According to DFT-PBEsol, RuNiCuAl (P4mm) (-1% uniaxial strain along [001]) has an average volume per atom of 12 Å³ per atom.
According to PET-MAD-S 1.6 (machine-learned potential), AlB2-type BaGa2 has an average volume per atom of 29 Å³ per atom.
At the DFT (r2SCAN) level, Bi5Sb3 (R3m) (at 3 GPa) shows an average volume per atom of 32 Å³ per atom.
According to DFT (r2SCAN), Ba2SnTiO6 (Amm2) (+1.5% uniaxial strain along [001]) has an average volume per atom of 14 Å³ per atom.
At the DFT (r2SCAN) level, LiOsO3 (R-3c) shows an average volume per atom of 10 Å³ per atom.
Measurements on Cs3CoBr5 (I4/mcm) find a volume of 37.39 Å³/atom (diffraction). According to DFT-PBE, Cs3CoBr5 (I4/mcm) (spins ferromagnetic) has an average volume per atom of 42 Å³ per atom.
According to RPBE, NaLiHg (P-6m2) has an average volume per atom of 24 Å³ per atom.
At the DFT-PBE level, CuNiAl (Pmmm) shows an average volume per atom of 15 Å³ per atom.